In the lab, Ag3In (Pm-3m) shows a volume of 17.79 Å³/atom (diffraction). When L12 Ag3In is calculated with r²SCAN, the V/N is 18.4 A^3/atom.
We ran LDA on WMoS2Se2 [P-6m2] ((0001)-plane biaxial strain: -1.5%) and found that its V/N is 17.7 A^3/atom.
We ran vdW-DF-cx on TaWMoP3 [Cm] and found that its V/N is 14.9 A^3/atom.
When SnNi3 (Pm-3m) is measured, the volume is 13.03 Å³/atom (diffraction). When L12 SnNi3 [Pm-3m] is calculated with MACE-MPA-0 (machine-learned potential), the V/N is 12.9 A^3/atom.